Computed values

LDA gives rhombohedral BaSb2Te4 (space group R-3m) a modulus of rigidity (Hill average) of 24.65 GPa, a Young's modulus (Voigt–Reuss–Hill average) of 62.86 GPa, an elastic stiffness coefficient c11 of 75.76 GPa, an elastic stiffness coefficient c12 of 20.74 GPa and an elastic stiffness coefficient c13 of 38.98 GPa.

PBEsol predicts that tetragonal RuTiAl (space group I4mm) has a density of states N(E) averaged over approximately EF ± 0.2 eV of 1.026 states/eV per atom, an average Fermi velocity of 1.894 10⁵ m/s, a near-EF spin polarization of -6.06 %, a modulus of rigidity (Hill average) of 78.77 GPa, a Young's modulus (Voigt–Reuss–Hill average) of 205.5 GPa and an elastic stiffness coefficient c11 of 278.0 GPa.

WC predicts that orthorhombic LaMoN3 (space group Pmc21) (remark: doubtful: it relaxed to a cell whose proportions differ from the given one's by over 8%) has a heat of formation of -1.24 eV atom⁻¹.

Experimentally, LaScO3 (Pnma) has a refractive index of 2.11 (film, ellipsometry at 400 nm). r2SCAN predicts that rhombohedral lanthanum scandate (space group R-3) (lattice parameters set to LaLuO3 values) has a lowest optical-branch frequency at the BZ center (negative for an imaginary mode) of 107.7 1/cm, a relative permittivity εr (electronic contribution, averaged over directions) of 4.344, a zero-frequency electronic refractive index (directional average) of 2.084 and a signed birefringence (nε − nω) of -0.061.

In the lab, SiC (6H, P63mc) shows a thermal conductivity of 4.9 W/(cm K) (293 K, doping 1e17 cm-3). PET-OMat-S (machine-learned potential) predicts that SiC (space group Imm2) (+1.6% biaxial strain in the (100) plane) has an average lattice thermal conductivity at room temperature of 192.2 W/mK and an orientation-averaged phonon thermal conductivity at room temperature for isotopically pure material of 207.8 W/mK.

AM05 gives Sc2ZrAuCu2Al3 (space group Amm2) a density of states N(E) averaged over approximately EF ± 0.2 eV of 0.684 states/eV per atom.

In the lab, unstrained Ba5Ta4O15 (P-3m1) shows a band gap of 3.98 eV (powder, UV-vis diffuse reflectance). r2SCAN gives hexagonal perovskite Ba5Ta4O15 (-0.8% [1-100] uniaxial strain) a theoretical energy band gap of 3.64 eV.

HSE06+BSE gives Cs2LiGaF6 (space group Fm-3m) a lowest direct exciton binding energy of 2.090 eV, a lowest optically allowed excitonic transition energy of 6.690 eV and a refractive index at 589 nm including excitonic effects of 1.597.

HSE06 predicts that BeZn4S4Te (space group R3m) (-2.4% uniaxial strain along [11-20]) has an avg. transverse strain εT of 0.663 %.

HSE06 gives tetragonal CdNbPt2 (space group P4/mmm) a lowest optical-branch frequency at the BZ center (negative for an imaginary mode) of 85.82 1/cm.

As measured, Sc2Se3 (Fddd) has a band gap of 2.13 eV. DD-r²SCANH predicts that monoclinic scandium(III) selenide (space group P21/m) has a theoretical energy band gap of 2.05 eV.

PBEsol gives monoclinic Zn4Al (space group C2/m) a density of states N(E) averaged over approximately EF ± 0.2 eV of 0.284 states/eV per atom, a Drude plasma energy ħω_p averaged over directions of 10.53 eV and a mean ρ0 × λ over crystal directions of 6.689 10⁻¹⁶ Ω m².

In the lab, unstrained MgGa2Se4 (defect chalcopyrite-like, tetragonal, I-4) shows a band gap of 2.96 eV (powder, 300 K, UV-Vis-NIR diffuse reflectance). DD-r²SCANH predicts that MgGa2Se4 (space group I-4) (on the lattice of MgAl2Se4) has a theoretical minimum direct band gap of 3.409 eV.

HISS gives monoclinic Sn3PbGe2Si2 (space group C2) (remark: doubtful: it includes the strain energy of another functional's geometry) a mixing enthalpy with respect to I212121 Sn2GeSi and I212121 Pb2GeSi of 1.338 meV atom⁻¹.

PBEsol0 gives trigonal In5GaP5As (space group P3m1) (-2% (11-20) biaxial strain) a theoretical energy band gap of 1.52 eV.

HSE06 gives monoclinic Ba3Zn2Sb4 (space group C2/m) a modulus of rigidity (Hill average) of 20.53 GPa, a Young's modulus (Voigt–Reuss–Hill average) of 51.37 GPa, a Poisson's ratio (Voigt–Reuss–Hill average) of 0.251, a longitudinal wave velocity of the polycrystalline aggregate of 3.310 km/s, a speed of sound (shear waves, polycrystal) of 1.909 km/s and a Debye temperature from elastic wave velocities of 195.3 K.

LDA gives CsKS (space group P42/mmc) a heat of formation of -1.14 eV atom⁻¹.

HSE06 predicts that AuTaO3 (space group R-3c) has a lowest optical-branch frequency at the BZ center (negative for an imaginary mode) of -66.44 1/cm.

HISS+SOC gives ZnInGaGeN4 (space group Pm) a volume per atom of 12.1 Å^3/atom.

PBEsol gives rhombohedral NaMoO2 (space group R-3m) a Debye temperature from elastic wave velocities of 597.9 K.

PBEsol predicts that rhombohedral CdHg3S3Se (space group R3m) has a volume per atom of 26.0 Å^3/atom.

PBEsol predicts that Be2Ge2P3Bi (space group C2) has a heat of formation of -0.09 eV atom⁻¹.

r2SCAN gives orthorhombic HfPb2GeO8 (space group Cmmm) (remark: without LO-TO splitting) a maximum zone-center phonon frequency (no LO-TO splitting) of 736 1/cm.

MACE-MPA-0 (machine-learned potential) predicts that WCuAl2 (space group I4/mmm) (remark: without LO-TO splitting) has a maximum zone-center phonon frequency (no LO-TO splitting) of 257 1/cm.